We ran r²SCAN on K3NaMo2O8 [C2/c] and found that its highest mode slope is 4.6 cm-1/GPa, its highest mode Gruneisen parameter is 0.15 and its bulk modulus is 30 GPa. We ran r²SCAN on CuB2O4 (copper metaborate) [I-42d, no. 122] and found that its highest mode slope is 4.7 cm-1/GPa, its highest mode Gruneisen parameter is 0.75, its least Gruneisen parameter of modes from 50 cm-1 is -0.8 and its bulk modulus is 189 GPa. We ran r²SCAN on YCuS2 [Pnma, no. 62] and found that its highest mode slope is 7.0 cm-1/GPa, its highest mode Gruneisen parameter is 1.43, its least Gruneisen parameter of modes from 50 cm-1 is -0.3 and its bulk modulus is 77 GPa. When TbPt2Si2 [I4/mmm] is calculated with r²SCAN, the highest mode slope is 9.1 cm-1/GPa, the highest mode Gruneisen parameter is 3.03, the least Gruneisen parameter of modes from 50 cm-1 is 1.29 and the bulk modulus is 147 GPa. When Bi6SeO12 [R-3, no. 148] is calculated with r²SCAN, the highest mode slope is 0.4 cm-1/GPa, the highest mode Gruneisen parameter is 0.04, the least Gruneisen parameter of modes from 50 cm-1 is -1.39 and the bulk modulus is 72 GPa. We ran r²SCAN on Ti3TaC4 [Pm-3m, no. 221] and found that its highest mode slope is 3.6 cm-1/GPa, its highest mode Gruneisen parameter is 1.60, its least Gruneisen parameter of modes from 50 cm-1 is 1.36 and its bulk modulus is 284 GPa. We ran r²SCAN on MgBeO2 [Pna21, no. 33] and found that its highest mode slope is 5.3 cm-1/GPa, its highest mode Gruneisen parameter is 1.03, its least Gruneisen parameter of modes from 50 cm-1 is -0.29 and its bulk modulus is 166 GPa. When Sr2Cu(PO4)2 [C2/m, no. 12] is calculated with r²SCAN, the highest mode slope is 6.2 cm-1/GPa, the highest mode Gruneisen parameter is 0.39, the least Gruneisen parameter of modes from 50 cm-1 is -0.2 and the bulk modulus is 72 GPa. When cubic tantalum carbide is calculated with r²SCAN, the highest mode slope is 3.3 cm-1/GPa, the highest mode Gruneisen parameter is 2.06, the least Gruneisen parameter of modes from 50 cm-1 is 2.06 and the bulk modulus is 339 GPa. As measured, it has a bulk modulus of 330 GPa (298 K, isothermal). We ran r²SCAN on LuNiAl2 [Cmcm, no. 63] and found that its highest mode slope is 4.7 cm-1/GPa, its highest mode Gruneisen parameter is 1.32, its least Gruneisen parameter of modes from 50 cm-1 is 0.91 and its bulk modulus is 105 GPa. We ran r2SCAN+U on gillespite II (BaFeSi4O10) and found that its highest mode slope is 0.5 cm-1/GPa, its highest mode Gruneisen parameter is 0.02 and its bulk modulus is 55 GPa. Experiment gives BaFeSi4O10 (gillespite I (tetragonal), P4/ncc) a bulk modulus of 62 GPa (single crystal, isothermal, static compression). We ran r2SCAN+rVV10 on Ba4Hf3S10 [I4/mmm] and found that its highest mode slope is 7.8 cm-1/GPa, its highest mode Gruneisen parameter is 1.37, its least Gruneisen parameter of modes from 50 cm-1 is 0.2 and its bulk modulus is 72 GPa. We ran r²SCAN on Ca2V2O7(O2) [C2/c, no. 15] and found that its highest mode slope is -0.1 cm-1/GPa, its highest mode Gruneisen parameter is 0.00, its least Gruneisen parameter of modes from 50 cm-1 is -3.2 and its bulk modulus is 42 GPa. When melilite-type Ba2ZnGe2O7 is calculated with r²SCAN, the highest mode slope is 9.1 cm-1/GPa, the highest mode Gruneisen parameter is 0.91, the least Gruneisen parameter of modes from 50 cm-1 is 0.21 and the bulk modulus is 84 GPa. We ran r2SCAN+rVV10 on BaSrSiS4 [P21/m, no. 11] and found that its highest mode slope is 4.6 cm-1/GPa, its highest mode Gruneisen parameter is 0.31, its least Gruneisen parameter of modes from 50 cm-1 is -0.2 and its bulk modulus is 37 GPa. We ran r²SCAN on ZrNb2C2 [Immm, no. 71] and found that its highest mode slope is 2.8 cm-1/GPa, its highest mode Gruneisen parameter is 0.92, its least Gruneisen parameter of modes from 50 cm-1 is 0.75 and its bulk modulus is 199 GPa. We ran r²SCAN on MnCu3 [Pm-3m, no. 221] and found that its highest mode slope is 3.8 cm-1/GPa, its highest mode Gruneisen parameter is 2.03, its least Gruneisen parameter of modes from 50 cm-1 is 1.88 and its bulk modulus is 136 GPa. When SrMg2O3 [Immm, no. 71] is calculated with r²SCAN, the highest mode slope is 7.7 cm-1/GPa, the highest mode Gruneisen parameter is 1.66, the least Gruneisen parameter of modes from 50 cm-1 is 0.37 and the bulk modulus is 122 GPa. When SrInAs [Pnma] is calculated with r2SCAN+rVV10, the highest mode slope is 7.9 cm-1/GPa, the highest mode Gruneisen parameter is 1.63, the least Gruneisen parameter of modes from 50 cm-1 is 0.3 and the bulk modulus is 43 GPa. When tetragonal lead titanate [P4mm, no. 99] is calculated with r²SCAN, the highest mode slope is -21.9 cm-1/GPa, the highest mode Gruneisen parameter is -1.22, the least Gruneisen parameter of modes from 50 cm-1 is -1.7 and the bulk modulus is 41 GPa. In the lab, it shows a bulk modulus of 85.7 GPa (tetragonal perovskite, X-ray diffraction). We ran r²SCAN on Hf3B4 [Immm, no. 71] and found that its highest mode slope is 4.8 cm-1/GPa, its highest mode Gruneisen parameter is 1.43, its least Gruneisen parameter of modes from 50 cm-1 is 1.04 and its bulk modulus is 221 GPa. When Be3N2 [Ia-3] is calculated with r²SCAN, the highest mode slope is 4.7 cm-1/GPa, the highest mode Gruneisen parameter is 1.07, the least Gruneisen parameter of modes from 50 cm-1 is 0.23 and the bulk modulus is 227 GPa. We ran r2SCAN+U on manganotantalite (manganese tantalate) and found that its highest mode slope is 3.0 cm-1/GPa, its highest mode Gruneisen parameter is 0.51, its least Gruneisen parameter of modes from 50 cm-1 is -0.74 and its bulk modulus is 152 GPa. When hexagonal manganese arsenide is calculated with r²SCAN, the highest mode slope is 4.2 cm-1/GPa, the highest mode Gruneisen parameter is 1.15, the least Gruneisen parameter of modes from 50 cm-1 is 1.0 and the bulk modulus is 74 GPa. In the lab, it shows a bulk modulus of 28.8 GPa (single crystal, Reuss value from compliances measured by Dörfler and Bärner). We ran r²SCAN on α-zinc pyrovanadate [C2/c, no. 15] and found that its highest mode slope is 3.1 cm-1/GPa, its highest mode Gruneisen parameter is 0.16 and its bulk modulus is 52 GPa. Experiment gives it a bulk modulus of 58 GPa (powder, synchrotron XRD under pressure). We ran r²SCAN on Ca2Sn3O8 [C2/m, no. 12] and found that its highest mode slope is 4.5 cm-1/GPa, its highest mode Gruneisen parameter is 0.86, its least Gruneisen parameter of modes from 50 cm-1 is -0.3 and its bulk modulus is 119 GPa. When Tm6Zn23 [Fm-3m, no. 225] is calculated with r²SCAN, the highest mode slope is 4.8 cm-1/GPa, the highest mode Gruneisen parameter is 1.80, the least Gruneisen parameter of modes from 50 cm-1 is 1.5 and the bulk modulus is 89 GPa. When γ-dicalcium silicate is calculated with r²SCAN, the highest mode slope is 6.2 cm-1/GPa, the highest mode Gruneisen parameter is 0.64, the least Gruneisen parameter of modes from 50 cm-1 is -2.5 and the bulk modulus is 97 GPa. As measured, Ca2SiO4 (P21/c) has a bulk modulus of 103 GPa (powder). We ran r2SCAN+rVV10 on ordered In0.25Ga0.75Sb [P-43m, no. 215] and found that its highest mode slope is 5.3 cm-1/GPa, its highest mode Gruneisen parameter is 1.30, its least Gruneisen parameter of modes from 50 cm-1 is -1.9 and its bulk modulus is 53 GPa. We ran r²SCAN on CdBeS2 [I-42d, no. 122] and found that its highest mode slope is 11.0 cm-1/GPa, its highest mode Gruneisen parameter is 1.59, its least Gruneisen parameter of modes from 50 cm-1 is -0.7 and its bulk modulus is 76 GPa. We ran r²SCAN on YAgSnS4 [Imma] and found that its highest mode slope is 6.7 cm-1/GPa, its highest mode Gruneisen parameter is 1.28, its least Gruneisen parameter of modes from 50 cm-1 is -2.3 and its bulk modulus is 63 GPa. We ran r²SCAN on Sr3WN4 [Pmn21] and found that its highest mode slope is 5.0 cm-1/GPa, its highest mode Gruneisen parameter is 0.42, its least Gruneisen parameter of modes from 50 cm-1 is -2.3 and its bulk modulus is 74 GPa.